Calculated properties

Formula, Space group, System, Theory, Remark, Result, experiment
ordered BaAg₂ZnSi₀.₅Ge₀.₅, Pmn2₁, 2:2 superlattice, HSE06, -, E_f -0.2 eV atom⁻¹, -
ordered Sn₀.₅Ge₀.₅Se₀.₂₅S₀.₂₅Te₀.₅, Pm, 1:1 superlattice, HSE06, -, calculated band gap 0.6 eV, -
RuSiTe4, P21/c, 1 + 1 superlattice, PET-OMat-S (machine-learned potential), -, incompressibility 58 GPa, -
ordered CsTe₀.₅Se₀.₅S₂, P1, -, evGW@r²SCAN, -, calculated band gap 2.5 eV, -
cubic dititanium carbide, -, -, PET-OMAD-S (machine-learned potential), -, E_f -0.7 eV atom⁻¹, -
NaSrSb, F4̄3m, -, vdW-DF, doubtful: it includes the strain energy of another functional's geometry, E_f -0.9 eV atom⁻¹, -
Li₄Ag, I4/m, -, rSCAN, -, density of electronic states g(E) within roughly 0.4 eV on either side of the Fermi level 0.355 states/eV per atom, -
3R-molybdenum diselenide, -, -, LDA, -, calculated band gap 0.8 eV, "MoSe2 (3-layer polytype, R3m): optical gap = 1.4 eV (nanostructure, 2 layers, 4 K, photoluminescence)"
BaGa3Ge, I4mm, -, PET-MAD-S 1.6 (machine-learned potential), -, incompressibility 49 GPa, -
Na₂TiCrSe₄, P2/m, -, PBEsol, doubtful: it includes the strain energy of another functional's geometry, E_f -1.0 eV atom⁻¹, -
YNi₄In, F4̄3m, -, vdW-DF-cx, doubtful: it includes the strain energy of another functional's geometry, E_f -0.4 eV atom⁻¹, -
TaPd, P4/nmm, -, HSE06, -, E_f -0.5 eV atom⁻¹, -
Rh₄Cu, I4/mmm, -, MACE-MPA-0 (machine-learned potential), -, E_f 0.0 eV atom⁻¹, -
Ga4AsPSb2, R-3m, 2 + 2 superlattice, MACE-MPA-0 (machine-learned potential), -, Voigt–Reuss–Hill shear modulus 24.53 GPa; Hill Young's modulus EH 63.89 GPa; stiffness matrix element C11 90.62 GPa; stiffness matrix element C12 38.08 GPa; stiffness matrix element C13 41.37 GPa; stiffness matrix element C33 66.64 GPa, -
TiPtIn, P6₃/mmc, -, r2SCAN, -, lattice parameter a 4.622 Å; cell parameter along the c axis 5.638 Å; ρ_calc 11.39 g/cm^3; mean NN distance 2.719 Å; average distance between Pt and its 11 nearest neighbours 2.886 Å, -
ordered ZnS₀.₅Se₀.₂₅Te₀.₂₅, I4̄, -, mTASK, -, calculated band gap 3.1 eV, -
CuAl2-type dichromium boride, -, -, PBEsol, -, volume per atom 9 Å^3/atom, volume = 9.67 Å³/atom (diffraction)
BaPbTi₂S₆, P4/mmm, 1:1 superlattice, r2SCAN, -, ρ_calc 4.783 g/cm^3; mean NN distance 2.583 Å; lattice parameter a 4.798 Å; cell parameter along the c axis 9.542 Å; average distance between Ba and its 12 nearest neighbours 3.414 Å; average distance between Pb and its 12 nearest neighbours 3.358 Å, -
ordered Sn₀.₅Ge₀.₅S, P2₁/c, 2:2 superlattice, HSE06, -, calculated band gap 1.5 eV, -
SnAt₂, -, "two-dimensional crystal, parallel-stacked bilayer, At on top of Sn", sX-LDA, -, EA 4.2 eV, -
CaLaCu2Si2Ge2, Amm2, 1 + 1 superlattice, PET-OMat-S (machine-learned potential), -, Debye characteristic temperature from elastic data 328.3 K, -
Hf₂Fe₇, C2/m, -, PBEsol, -, net magnetic moment μ 1.4 μB per atom, -
ordered Sc₀.₅Ga₀.₅N, Pmc2₁, -, TASK, -, calculated band gap 3.6 eV, -
Cs2SnGeCl2Br4, Cm, 1 + 1 superlattice, r2SCAN, -, orientationally averaged effective hole mass (harmonic average) 0.071 m_0, -
A15 Mo3Al, Pm-3n, -, LDA, doubtful: it includes the strain energy of another functional's geometry, E_f -0.2 eV atom⁻¹, -
BaEuZn4Si3Ge, Amm2, 1 + 1 superlattice, HSE06, -, calculated band gap 0.0 eV, -
ordered CdSi₀.₅Ge₀.₅N₂, P222₁, 2:2 superlattice, r2SCAN, -, electron effective mass 0.22 m_0, -
ordered Cr₂As₀.₅P₀.₅, P4/nmm, 2:2 superlattice, r2SCAN, not the ground state, net magnetic moment μ 2.1 μB per atom, -
Hf₃Au, P4/mmm, -, r2SCAN, -, E_f -0.3 eV atom⁻¹, -
RbZnP, P6₃/mmc, -, optB88-vdW, -, volume per atom 27 Å^3/atom, -
TiNiPt₂Al₂, Amm2, -, HSE12, -, density of electronic states g(E) within roughly 0.4 eV on either side of the Fermi level 0.456 states/eV per atom, -
HfZrB4, P6/mmm, 1 + 1 superlattice, PET-OMat-S (machine-learned potential), -, volume per atom 10 Å^3/atom, -